{"formula": "Ga2Al4P3Sb3", "sg": "P-4m2", "case": "-3.6% biaxial strain in the (001) plane, other dimensions held", "xc": "PBEsol", "strain energy [meV per atom]": 32.70, "avg. in-plane stress (+ = tension) [GPa]": -6.378}
{"formula": "Ga2GeTe4", "sg": "I-4m2", "xc": "PET-OMAD-S (machine-learned potential)", "formation energy [eV/atom]": -0.08}
{"formula": "WPtNi2Al4", "sg": "R3m", "case": "+0.75% uniaxial strain along [11-20]", "xc": "HSE06", "atomic volume [Å³ per atom]": 13.3}
{"formula": "Nb2WSi3C6", "sg": "P3m1", "xc": "LDA", "density of states within about 0.4 eV of the Fermi energy [states/eV per atom]": 0.393}
{"formula": "CoPtCu5", "sg": "Cm", "case": "+2% biaxial strain in the (001) plane", "xc": "vdW-DF-cx", "density of states within about 0.2 eV of the Fermi energy [states/eV per atom]": 0.723, "degree of spin polarisation around EF [%]": -55.68, "maximum site-projected spin moment [μ_B]": 1.564}
{"formula": "C12H6N2O2S2", "sg": "P21/c", "case": "at 2 GPa", "xc": "r2SCAN+D3(BJ)", "atomic volume [Å³ per atom]": 10.2, "expt.": "C12H6N2O2S2 (P21/c) at ambient pressure: volume = 11.47 Å³/atom (171 K, diffraction)"}
{"formula": "Hf11Ru", "sg": "Immm", "xc": "r²SCAN", "atomic volume [Å³ per atom]": 21.3}
{"formula": "ZrPt4Se8Te2", "sg": "P3m1", "xc": "r2SCAN+D3(BJ)", "remark": "without LO-TO splitting", "maximum zone-center phonon frequency (no LO-TO splitting) [1/cm]": 255}
{"formula": "Cs3Rb2AuSbAs", "sg": "R3m", "xc": "PET-OMAD-S (machine-learned potential)", "isotropic shear modulus μ (Hill approximation) [GPa]": 8.02, "polycrystalline Young's modulus (Hill) [GPa]": 20.64, "C11 [GPa]": 29.59, "C12 [GPa]": 13.23, "C13 [GPa]": 5.01, "C33 [GPa]": 39.84}
{"formula": "Sn5SSe3Te", "sg": "I4mm", "case": "+2% uniaxial strain along [001]", "xc": "r²SCAN", "atomic volume [Å³ per atom]": 28.8}
{"formula": "Al5P4Sb", "sg": "R3m", "xc": "r²SCAN", "computed Eg [eV]": 0.22}
{"formula": "MnPb4S2Te3", "sg": "I4mm", "xc": "r²SCAN", "remark": "doubtful: it includes the strain energy of another functional's geometry", "formation energy [eV/atom]": -0.51}
{"formula": "C2H4N2Te2", "sg": "P21/c", "xc": "rVV10", "CBM effective mass [m₀]": 1.17}
{"formula": "AuNiSn", "sg": "P-62m", "case": "+1.6% biaxial strain in the (11-20) plane", "xc": "WC", "density of states within about 0.2 eV of the Fermi energy [states/eV per atom]": 0.581}
{"formula": "MgHg2Zn2Te5", "sg": "R3m", "xc": "r²SCAN", "atomic volume [Å³ per atom]": 32.3}
{"formula": "Ta2IrAl3", "sg": "P63/mmc", "case": "at 16 GPa", "xc": "r²SCAN", "atomic volume [Å³ per atom]": 14.3}
{"formula": "Ni3AgIn4", "sg": "P4/mmm", "case": "P4/mmm order with 50% unlike pairs", "xc": "LAK", "remark": "doubtful: it includes the strain energy of another functional's geometry", "ΔE relative to the Im-3m configuration [meV per atom]": -25.40}
{"formula": "AsSbSeTe2", "sg": "R3m", "xc": "SCAN+rVV10", "formation energy [eV/atom]": -0.07}
{"formula": "Ni5In", "sg": "Cmmm", "case": "no spin", "xc": "PBEsol", "density of states within about 0.4 eV of the Fermi energy [states/eV per atom]": 1.660, "relative energy E_rel (FM-initialized state taken as zero) [meV per Ni atom]": 4.48}
{"formula": "monoclinic lanthanum tantalate", "sg": "P21/c", "xc": "MACE-MPA-0 (machine-learned potential)", "formation energy [eV/atom]": -3.44}
{"formula": "Hf2NbIn", "sg": "Cmcm", "xc": "PBEsol", "atomic volume [Å³ per atom]": 20.0}
{"formula": "C6Cl6 (hexachlorobenzene)", "sg": "P21/c", "xc": "HSE06+D3", "lattice parameter a [Å]": 8.221, "cell parameter along the b axis [Å]": 3.942, "c lattice constant [Å]": 16.71, "D_calc [g/cm3]": 1.960, "average nearest-neighbor distance [Å]": 1.547, "lattice parameter β (conventional cell) [deg]": 117.0}
{"formula": "Ca2CdPSb", "sg": "Cmc21", "case": "+0.5% uniaxial strain along [100]", "xc": "vdW-DF3-opt2", "computed Eg [eV]": 0.72}
{"formula": "BaGa4O7", "sg": "Pmn21", "case": "+1% biaxial strain in the (001) plane, other dimensions held", "xc": "r2SCAN-L", "computed Eg [eV]": 3.12}
{"formula": "Ca5PdAu4", "sg": "P4/mmm", "xc": "HISS", "computed Eg [eV]": 0.00}
{"formula": "Cu3Mg", "sg": "Pm-3m", "xc": "PBEsol", "lowest Γ-point phonon frequency excluding acoustic modes (imaginary reported as negative) [1/cm]": 151.8}
{"formula": "YScCu2O4", "sg": "P-3m1", "case": "-1.2% biaxial strain in the (0001) plane", "xc": "r²SCAN", "computed Eg [eV]": 2.73}
{"formula": "Ga2Si2O7", "sg": "C2/m", "xc": "rMGGAC", "hole effective mass (harmonic mean over directions) [m₀]": 1.718}
{"formula": "Bi3SbSeTe5", "sg": "R3m", "case": "at 1 GPa", "xc": "HSE06+D3", "computed Eg [eV]": 0.64}
{"formula": "C3H3IN2O3", "sg": "P21/m", "xc": "r2SCAN+rVV10", "formation energy [eV/atom]": -0.10}
{"formula": "La5Ag4Sn", "sg": "P4/mmm", "xc": "r²SCAN", "formation energy [eV/atom]": -0.38}
{"formula": "YCo2Sb2", "sg": "I4/mmm", "xc": "r²SCAN", "compression modulus [GPa]": 108}